{"compound": "CoPt4Ni", "space_group": "#123", "method": "HISS", "mean atomic volume [Å³ per atom]": 14.2}
{"compound": "Mg2HfZrN4", "space_group": "P2/m", "system": "+2.4% biaxial strain in the (010) plane", "method": "PBEsol on HSE06 bands + spin-orbit coupling", "remark": "doubtful", "isotropically averaged electron mobility μ_e at room temperature [cm²/(V s)]": 210.3, "directionally averaged electron mobility in the plane of the applied strain at room temperature [cm²/(V s)]": 187.8, "μ_n (300 K, normal to strain plane) [cm²/(V s)]": 255.4, "μ_h (300 K, directional average) [cm²/(V s)]": 111.4, "average hole mobility in the strained plane at room temperature [cm²/(V s)]": 58.13, "hole drift mobility perpendicular to the plane of strain (T = 300 K) [cm²/(V s)]": 218.1}
{"compound": "RuPSe", "space_group": "#14", "system": "pressure: 12 GPa", "method": "r2SCAN", "longest Se bond length in the first coordination shell [Å]": 2.398, "volumetric change [%]": -6.134}
{"compound": "Mg3Zr4Al", "space_group": "P4/mmm", "method": "mBEEF", "ΔH_f [eV atom⁻¹]": -0.05}
{"compound": "Ba2CrNbSO5", "space_group": "#107", "method": "LAK", "remark": "not the ground state", "maximum site-projected spin moment [μB]": 2.838}
{"compound": "RbIn2ClBr2", "space_group": "#139", "method": "r2SCAN", "mean atomic volume [Å³ per atom]": 36.4}
{"compound": "MgSiN2 (magnesium silicon nitride)", "space_group": "#166", "method": "LDA", "density of electronic states g(E) within roughly 0.2 eV on either side of the Fermi level [states/eV per atom]": 0.071}
{"compound": "N (nitrogen)", "space_group": "#71", "system": "pressure: 1.5 GPa", "method": "PBE0", "calculated VBM–CBM gap [eV]": 9.64, "measured": "N2 (Pa-3): optical gap 8.5 eV (film, 6 K, VUV absorption)"}
{"compound": "Ta5Rh", "space_group": "#123", "system": "biaxial ε_∥ = -2%, (001) plane", "method": "HSE06", "calculated VBM–CBM gap [eV]": 0.00}
{"compound": "GeSi4C", "space_group": "Cm", "method": "LDA", "remark": "without LO-TO splitting", "highest-frequency Γ mode without LO–TO splitting [cm⁻¹]": 736}
{"compound": "Ta2W3Mn", "space_group": "#166", "method": "HSE06", "remark": "doubtful", "B_0 [GPa]": 238}
{"compound": "La5Si2O12", "space_group": "#12", "method": "HSE06", "density of electronic states g(E) within roughly 0.4 eV on either side of the Fermi level [states/eV per atom]": 0.331}
{"compound": "Nb3Au", "space_group": "#223", "system": "biaxial ε_∥ = +0.5%, (110) plane", "method": "PBEsol", "remark": "without LO-TO splitting", "highest-frequency Γ mode without LO–TO splitting [cm⁻¹]": 232}
{"compound": "ZrTiPbO2", "space_group": "#63", "method": "LDA (VWN)", "density of electronic states g(E) within roughly 0.4 eV on either side of the Fermi level [states/eV per atom]": 0.687, "spin polarisation near the Fermi level [%]": 26.56, "maximum site-projected spin moment [μB]": 0.534}
{"compound": "MgSO4", "space_group": "F-43m", "method": "PET-OMAD-S (machine-learned potential)", "total energy with respect to the Cmcm structure [meV per atom]": 58.74}
{"compound": "Cr2WRh9", "space_group": "#164", "method": "r2SCAN", "ΔH_f [eV atom⁻¹]": -0.19}